DFT results

According to DFT-PBEsol, tetragonal LaKTe$_4$ in P4/nbm, no. 125 has a calculated band gap E$_g$ of 0.28 eV.

At the DFT-HSE06 level, orthorhombic VGeO$_4$ in Pmmn, no. 59 shows a calculated band gap E$_g$ of 2.71 eV.

According to OFR2, La2CuSn6 in Amm2 (+3% biaxial strain in the (001) plane) has a calculated band gap E$_g$ of 0.00 eV.

According to DFT (LDA), tetragonal ZrHf$_3$O$_8$ in P$\bar{4}$m2, no. 115 (-3% biaxial strain in the (001) plane) has a calculated band gap E$_g$ of 4.42 eV.

According to SOGGA, trigonal In$_3$Pt$_2$ in P$\bar{3}$m1, no. 164 (-3% uniaxial strain along [11-20]) has a calculated band gap E$_g$ of 0.00 eV.

In experiments on HfSiO4 (amorphous), the band gap is 6.0 eV. At the PBE0 level, tetragonal HfSiO$_4$ in P$\bar{4}$m2, no. 115 shows a calculated band gap E$_g$ of 4.87 eV.

At the DFT-HSE06 level, monoclinic VNbCr$_2$O$_8$ in P2/m, no. 10 shows a calculated band gap E$_g$ of 0.00 eV.

At the DFT-HSE06 level, monoclinic SnCu$_2$BeSe$_4$ in C2, no. 5 shows a calculated band gap E$_g$ of 1.22 eV.

At the HSE03 level, GdPd2Si2 in I4/mmm (-4.5% uniaxial strain along [001], other dimensions held) shows a calculated band gap E$_g$ of 0.00 eV.

According to DFT-HSE06, trigonal Al$_2$CuNi$_3$Hf$_2$ in P3m1, no. 156 (at 9 GPa) has a calculated band gap E$_g$ of 0.00 eV.

At the DFT-HSE06 level, orthorhombic CuLuBaS$_3$ in Cmcm, no. 63 shows a calculated band gap E$_g$ of 2.10 eV.

At the r2SCAN-L level, Rh8Fe in I4/mmm shows a calculated band gap E$_g$ of 0.00 eV.

According to MVS, rhombohedral PtCo$_2$Fe$_5$ in R3m, no. 160 (+4.5% biaxial strain in the (0001) plane) has a calculated band gap E$_g$ of 0.00 eV.

According to DFT-r2SCAN, monoclinic PdCo$_2$Ti$_3$Si$_3$ in Cm, no. 8 has a calculated band gap E$_g$ of 0.00 eV.

At the DD-r2SCANH level, cubic TlAt in Fm$\bar{3}$m, no. 225 shows a calculated band gap E$_g$ of 2.69 eV.

According to HISS, monoclinic PtVHfS$_6$ in Cm, no. 8 has a calculated band gap E$_g$ of 1.40 eV.

At the WC level, K3NiO2 in P42/mnm shows a calculated band gap E$_g$ of 0.00 eV.

According to DD-r2SCANH, CO2 in Pbcn has a calculated band gap E$_g$ of 11.87 eV.

Experimentally, SrNbNO2 (phase not stated) has a band gap of 1.8 eV. According to vdW-DF, SrNbNO2 in Ima2 has a calculated band gap E$_g$ of 1.57 eV.

Measurements on unstrained Mo3Si (Pm-3n) find a band gap of 0 eV (a metal, no gap). At the DFT (LDA) level, A15 Mo3Si in Pm-3n (-4.5% uniaxial strain along [001]) shows a calculated band gap E$_g$ of 0.00 eV.

According to DFT-PBEsol, tetragonal ZnIr$_2$Sc$_3$ in P4/mmm, no. 123 (on the lattice of Sc3Co2Zn) has a calculated band gap E$_g$ of 0.00 eV.

At the DFT-r2SCAN level, orthorhombic ZnSiSbAs in I2$_1$2$_1$2$_1$, no. 24 shows a calculated band gap E$_g$ of 0.71 eV.

According to DFT (LDA), Heusler SnCo$_2$Zr has a calculated band gap E$_g$ of 0.00 eV.

Experimentally, C18H10Cl2O2S2 (P-1) at ambient pressure has an optical gap of 2.08 eV (295 K, optical spectroscopy). At the r2SCAN50 level, C18H10Cl2O2S2 in P-1 (at 3 GPa) shows a calculated band gap E$_g$ of 4.18 eV.

At the DFT-HSE06 level, orthorhombic Ni$_2$Fe$_2$Re$_3$ in Imm2, no. 44 (at 15 GPa) shows a calculated band gap E$_g$ of 0.00 eV.

At the HSE12s level, orthorhombic Zn$_2$MoTi$_2$Zr in Cmmm, no. 65 (+1.5% uniaxial strain along [001]) shows a calculated band gap E$_g$ of 0.00 eV.

At the optB86b-vdW level, V2MoTe6 in C2/m (+0.75% uniaxial strain along [100]) shows a calculated band gap E$_g$ of 0.00 eV.

According to rev-vdW-DF2, trigonal GeIn$_4$STe$_6$ in P$\bar{3}$m1, no. 164 (-3% biaxial strain in the (0001) plane) has a calculated band gap E$_g$ of 0.00 eV.

At the DFT-HSE06 level, orthorhombic Cr$_2$Te$_2$BrI in Pmm2, no. 25 (no spin) shows a calculated band gap E$_g$ of 0.00 eV.

Experimentally, SnS2 (berndtite, P-3m1) at ambient pressure has a band gap of 2.1 eV. According to HSE06+D3(BJ), rhombohedral SnS$_2$ in R$\bar{3}$m, no. 166 (at 1 GPa) has a calculated band gap E$_g$ of 2.16 eV.

In experiments on IrBa2O4 (I4/mmm), the band gap is 0.11 eV (film, 295 K, optical absorption edge). At the DFT-PBEsol level, tetragonal IrBa$_2$O$_4$ in I4/mmm, no. 139 (+1.6% biaxial strain in the (100) plane) shows a calculated band gap E$_g$ of 0.00 eV.

At the DFT-HSE06 level, cubic HgKBr$_3$ in Pm$\bar{3}$m, no. 221 shows a calculated band gap E$_g$ of 0.00 eV.